Crystal; Symmetry; Case; Theory; Remark; Result; measured
TiO2; Pnma; +1% biaxial strain in the (010) plane; PET-OMAD-S (machine-learned potential); -; "E_strain 2.421 meV per atom; average of the two in-plane principal stresses (tension taken as positive) 2.070 GPa"; -
Pb2Hg2SeSTe2; Pmm2; -; SevenNet-0 (machine-learned potential); without LO-TO splitting; top zone-centre optical mode 188 cm-1; -
PdNiGe; P4/nmm, No. 129; -1.5% biaxial strain in the (001) plane; PW91; -; calculated E_gap 0.00 eV; -
Cd₂ZnSe₃; I4̄m2, No. 119; +1% biaxial strain in the (001) plane; r2SCAN; -; "reciprocal of the direction-averaged inverse hole effective mass 0.254 m_e; E_strain 0.774 meV per atom; average of the two in-plane principal stresses (tension taken as positive) 0.527 GPa"; -
In₃As₂Sb; Pm, No. 6; -; MACE-MPA-0+D3(BJ) (machine-learned potential); without LO-TO splitting; top zone-centre optical mode 217 cm-1; -
Fe2RhNi; P4/mmm; +1.5% uniaxial strain along [001]; PBE; -; atomic volume 12.6 Å³/atom; -
rock-salt europium(II) oxide; -; +1% uniaxial strain along [111]; LDA; doubtful; "average DOS within approximately ±0.2 eV of the Fermi level 0.753 states/eV per atom; near-EF spin polarization 82.19 %"; -
MgIn₂HfO₆; P3̄m1, No. 164; +2.25% uniaxial strain along [11-20]; PBEsol; -; "E_strain 2.300 meV per atom; longitudinal stress in uniaxial tension (+) or compression (−) 2.626 GPa"; -
alpha-tin monoselenide; Pnma, No. 62; +1.5% uniaxial strain along [010]; LDA (VWN); -; conduction-band effective mass 0.13 m_e; -
Ge₃Si₁₁; R3m, No. 160; -0.5% uniaxial strain along [0001]; revTPSS; doubtful: the gap is so narrow that the bands may be inverted; conduction-band effective mass 0.27 m_e; -
ordered In₀.₅Al₀.₅P; P3m1, No. 156; -; r2SCAN; -; calculated minimum direct energy gap 2.066 eV; In0.5Al0.5P (zincblende random alloy, F-43m): smallest direct gap 2.6 eV (film, low-temperature optical absorption)
SbAlSe₂Te; R3m, No. 160; -; PBE+D3(BJ); -; calculated E_gap 0.29 eV; -
24R-silicon carbide; R3m, No. 160; -2.4% biaxial strain in the (0001) plane; PBE; -; relative change in the (0001) interplanar spacing 0.486 %; -
L21 LuAu₂In; -; -; PBE; -; "density 13.62 g cm⁻³; mean nearest-neighbour (NN) spacing 3.002 Å; lattice constant a 6.934 Å; average Lu-site bond length (8 nearest neighbors) 3.002 Å"; a = 6.822 Å
ordered InP₀.₅As₀.₅; Pmn2₁, No. 31; -; r2SCAN; -; calculated E_gap 0.54 eV; -
CdZrO₃ (cadmium zirconate); R3c, No. 161; -; MACE-MPA-0 (machine-learned potential); -; E_form -2.55 eV/atom; -